{"compound": "monoclinic CaV2O6", "space_group": "C2/m, no. 12", "experiment": "a = 10.063, b = 3.674, c = 7.04 Å (powder, synchrotron X-ray diffraction, on the paper's own axes)", "method": "BEEF-vdW", "length of lattice vector a [Å]": 10.496, "length of lattice vector b [Å]": 3.675, "cell parameter along the c axis [Å]": 7.266, "unit cell parameter beta [°]": 102.53}
{"compound": "wurtzite GaN", "space_group": "P63mc, no. 186", "experiment": "a = 3.19 Å (300 K)", "method": "revTPSS", "length of lattice vector a [Å]": 3.205, "cell parameter along the c axis [Å]": 5.216}
{"compound": "hexagonal LaBr3", "space_group": "P63/m", "experiment": "a = 7.971, c = 4.522 Å", "method": "vdW-DF3-opt2", "length of lattice vector a [Å]": 7.912, "cell parameter along the c axis [Å]": 4.498}
{"compound": "cubic Pd2HfGa", "space_group": "Fm-3m, no. 225", "method": "r2SCAN+D4", "length of lattice vector a [Å]": 6.360}
{"compound": "orthorhombic TlTaS3", "space_group": "Pnma, no. 62", "experiment": "a = 9.228, b = 3.503, c = 14.209 Å (diffraction, on the paper's own axes)", "method": "AM05", "length of lattice vector a [Å]": 9.275, "length of lattice vector b [Å]": 3.471, "cell parameter along the c axis [Å]": 14.386}
{"compound": "alpha-Ta2C", "space_group": "P-3m1, no. 164", "experiment": "a = 3.1, c = 4.94 Å (CdI2 type (C6))", "method": "r²SCAN", "length of lattice vector a [Å]": 3.110, "cell parameter along the c axis [Å]": 4.943}
{"compound": "zinc-blende CdS", "space_group": "F-43m, no. 216", "experiment": "a = 5.82 Å (zincblende, 300 K)", "method": "GGA-PBE", "length of lattice vector a [Å]": 5.927}
{"compound": "orthorhombic YNiAl2", "space_group": "Cmcm, no. 63", "method": "vdW-DF-cx", "length of lattice vector a [Å]": 4.032, "length of lattice vector b [Å]": 10.164, "cell parameter along the c axis [Å]": 6.827}
{"compound": "L12 Pd3Sn", "experiment": "a = 3.974 Å (polycrystal, powder XRD)", "method": "r2SCAN+D3", "length of lattice vector a [Å]": 3.978}
{"compound": "spinel CdCr2O4", "space_group": "Fd-3m, no. 227", "experiment": "a = 8.596 Å (cubic spinel, powder, 300 K, X-ray diffraction)", "method": "PBE+D3", "length of lattice vector a [Å]": 8.620}
{"compound": "orthorhombic GdScS3", "space_group": "Pnma, no. 62", "experiment": "a = 7.036, b = 9.457, c = 6.383 Å (diffraction, on the paper's own axes)", "method": "revPBE+D3", "length of lattice vector a [Å]": 7.009, "length of lattice vector b [Å]": 9.343, "cell parameter along the c axis [Å]": 6.258}
{"compound": "orthorhombic Ba2In2Se5", "space_group": "Pbca, no. 61", "experiment": "a = 12.225, b = 13.657, c = 13.182 Å (diffraction, on the paper's own axes)", "method": "vdW-DF3-opt2", "length of lattice vector a [Å]": 12.257, "length of lattice vector b [Å]": 13.632, "cell parameter along the c axis [Å]": 13.154}
{"compound": "Cr2AlC MAX phase", "experiment": "a = 2.86, c = 12.8 Å", "method": "OFR2", "length of lattice vector a [Å]": 2.837, "cell parameter along the c axis [Å]": 12.716}
{"compound": "CaMgSi", "space_group": "Pnma", "experiment": "a = 7.475, b = 4.427, c = 8.315 Å (296 K, diffraction, on the paper's own axes)", "method": "AM05", "length of lattice vector a [Å]": 7.390, "length of lattice vector b [Å]": 4.402, "cell parameter along the c axis [Å]": 8.235}
{"compound": "antifluorite Na2S", "experiment": "a = 6.539 Å (antifluorite)", "method": "HSEsol", "length of lattice vector a [Å]": 6.477}
{"compound": "monoclinic MoF5", "space_group": "C2/m, no. 12", "experiment": "a = 9.65, b = 14.245, c = 5.31 Å (293 K, powder XRD, on the paper's own axes)", "method": "GGA-PBEsol", "remark": "it relaxed far from the starting structure", "length of lattice vector a [Å]": 10.188, "length of lattice vector b [Å]": 14.574, "cell parameter along the c axis [Å]": 6.164, "unit cell parameter beta [°]": 87.48}